Calculated properties

## rocksalt zinc(II) oxide [Fm-3m], started as rocksalt
DFT-PBE results
volume: 10.1 Å^3/atom
lab value: ZnO (P63mc): volume = 11.90 Å³/atom (293 K, diffraction)

## W<sub>2</sub>Ta [Fmmm], +1% uniaxial strain along [100]
DFT-PBEsol results
longest Ta–X distance (X = first-shell neighbor): 2.786 Å
average transverse strain: -0.290 %